With r²SCAN, we obtain for Ba3SrFe2Se9 in P3m1 (remark: not the ground state) a magnetic moment of 0.00 μB/atom.

Calculations on FeCo$_{2}$Sn in P4/mmm (ε$_{biax}$ = -0.8% in the (001) plane) with optPBE-vdW yield a magnetic moment of 1.32 μB/atom. Experiment gives FeCo2Sn (Fm-3m) a saturation moment per atom of 1.295 μB (film, 5 K, magnetometry).

With HSEsol, we obtain for TiVO$_{4}$ in Pmc2$_{1}$ a magnetic moment of 0.17 μB/atom.

With PBEsol, we obtain for NdScSb in I4/mmm a magnetic moment of 1.61 μB/atom.

With HSE06, we obtain for Sr$_{2}$Cr$_{3}$As$_{2}$O$_{2}$ in I4/mmm (opposite spins on successive (100) layers) a magnetic moment of 0.00 μB/atom.

Calculations on CrSi in Pm-3m with r²SCAN yield a magnetic moment of 0.95 μB/atom.

Calculations on MnAg2 in C2/m with optPBE-vdW yield a magnetic moment of 0.00 μB/atom.

With HSE06, we obtain for CrBiS$_{2}$ in R$\bar{3}$m a magnetic moment of 0.00 μB/atom.

Calculations on Hf$_{3}$VCo$_{4}$ in P4/mmm with r²SCAN yield a magnetic moment of 0.63 μB/atom.

With MVS, we obtain for Cr$_{3}$Pt$_{4}$Cu in P4/mmm (remark: not the ground state; doubtful) a magnetic moment of 1.15 μB/atom.

Calculations on MnTaMoIr in F$\bar{4}$3m with rVV10 yield a magnetic moment of 0.73 μB/atom.

With LDA, we obtain for CrTa$_{4}$NbSi$_{6}$ in P2/m a magnetic moment of 0.18 μB/atom.